Simulation summary

DFT-PBEsol gives CaCAs2 in R-3m, no. 166 a hole effective mass (harmonic mean over directions) of 0.172 m_e, a C11 of 30.88 GPa, a C12 of 24.67 GPa, a C13 of 27.04 GPa and a C33 of 61.99 GPa.
DFT (r2SCAN) predicts that TaAu6Al in P4/mmm, no. 123 has a volume per atom of 17 Å^3/atom.
DFT-PBEsol predicts that Rb3TeH in Pm-3m (remark: without LO-TO splitting) has a highest phonon wavenumber at q = 0 (without LO–TO splitting) of 649 cm-1.
hybrid DFT (HSE06) predicts that ZnGa2GeN4 in I-42m, no. 121 (cell parameters taken from ZnAl2GeN4) has a calculated electronic band gap of 3.3 eV. In experiments on unstrained ZnGa2GeN4 (alloy, P63mc), the band gap is 3.02 eV.
vdW-DF3-opt1 gives Na3Au2I in P4/mmm, no. 123 a formation energy from the elements of -0.6 eV atom⁻¹.
DD-PBE0 gives Al6N5P in P31m, no. 157 (-1.2% biaxial strain parallel to (0001)) a calculated electronic band gap of 4.7 eV.
PET-MAD-S 1.6 (machine-learned potential) predicts that CuInSTe in I2_12_12_1, no. 24 has a formation energy from the elements of -0.5 eV atom⁻¹.
hybrid DFT (HSE06) gives Zr2Ir3In2 in R-3m, no. 166 a N(E) within ~0.2 eV of EF of 0.211 states/eV per atom.
DFT-PBEsol gives Li2TlPO4 in I-42m, no. 121 (uniaxial strain ∥ [100]: -1.5%, transverse dimensions constant) (remark: without LO-TO splitting) a highest phonon wavenumber at q = 0 (without LO–TO splitting) of 963 cm-1.
hybrid DFT (HSE06) predicts that LaZnSi3 in I-4m2, no. 119 has a formation energy from the elements of -0.2 eV atom⁻¹.
LAK gives V2GaC in P6_3/mmc, no. 194 a N(E) within ~0.2 eV of EF of 0.585 states/eV per atom and a relative energy E_rel (reference: R3m structure) of -12.59 meV atom⁻¹.
rVV10 predicts that HfSnS2Se2 in Cm, no. 8 (uniaxially strained by -3% along [001]) (remark: without LO-TO splitting) has a highest phonon wavenumber at q = 0 (without LO–TO splitting) of 302 cm-1.
DFT-PBEsol gives HfPdAgSi2 in I-4m2, no. 119 a lowest Γ-point phonon frequency excluding acoustic modes (imaginary reported as negative) of 66.33 cm-1, a phonon contribution to the basal-plane electrical resistivity at 300 K of 27.85 μΩ-cm, a phonon-induced electrical resistivity in the c direction at 300 K of 24.30 μΩ-cm, a dimensionless electron–phonon coupling λel-ph of 0.483 and an electronic mean free path ℓ at 300 K of 6.307 nm.
DFT (r2SCAN) predicts that RbCdP in P6_3/mmc, no. 194 has a formation energy from the elements of -0.5 eV atom⁻¹.
hybrid DFT (HSE06) predicts that GaAsO4 in Cmmm has a calculated minimum direct band gap of 2.736 eV and a hole effective mass (harmonic mean over directions) of 1.335 m_e.
DFT-PBEsol gives Zn4Se3SF4 in P1, no. 1 a polycrystalline shear wave velocity of 1.520 km s⁻¹ and a Debye temperature derived from elastic moduli of 183.1 K.
DFT (r2SCAN) predicts that Zn2Mg3Te5 in I-4m2, no. 119 has a density ρ of 4.415 g cm⁻³, a nearest-neighbor distance averaged over all atoms of 2.719 angstrom, a lattice constant a of 4.457 angstrom, a c of 31.88 angstrom and a ⟨d⟩ from the Mg site to its 4 NNs of 2.784 angstrom.
rVV10 gives Ag2RuBr6 in R-3, no. 148 an incompressibility of 26 GPa.
hybrid DFT (HSE06) gives ZrNb2CN2 in I4/mmm, no. 139 a calculated electronic band gap of 0.0 eV.
r2SCAN-L gives Ta2Zr5 in I4/mmm, no. 139 a N(E) within ~0.2 eV of EF of 1.487 states/eV per atom.
DFT-PBEsol predicts that In2AlGa3P6 in P1 has a static relative permittivity of 13.
DFT (r2SCAN) predicts that RuO2 in P4_2/mnm, no. 136 has a volume per atom of 10 Å^3/atom. In experiments on RuO2 (P42/mnm), the volume is 10.46 Å³/atom (diffraction).
AM05 predicts that Sr2Au2BiSb in P-4m2 has a N(E) within ~0.4 eV of EF of 0.135 states/eV per atom.
HISS+SOC gives Te4AsP3Cl4 in P3m1, no. 156 (remark: doubtful: it includes the strain energy of another functional's geometry) a TeAsCl–TePCl mixing energy (P3m1 endmembers as reference) of -29.75 meV atom⁻¹.